First-principles data

PBE predicts that gallium(III) nitride has a V/N of 11.9 Å3/atom. When it is measured, the volume is 11.52 Å³/atom (diffraction).

LDA gives orthorhombic Pb₂SnTiO₆ (lead tin titanium oxide) [No. 25] a V/N of 12.7 Å3/atom.

PBE+D3(BJ) predicts that AgAlS2 [R3m] has a V/N of 18.3 Å3/atom. Experimentally, AgAlS2 (P3m1) has a volume of 18.14 Å³/atom (diffraction).

PBE predicts that CdTe [P6422] (-1% uniaxial strain along [0001]) has a V/N of 32.8 Å3/atom. Experiment gives unstrained CdTe (F-43m) a volume of 34.01 Å³/atom (diffraction).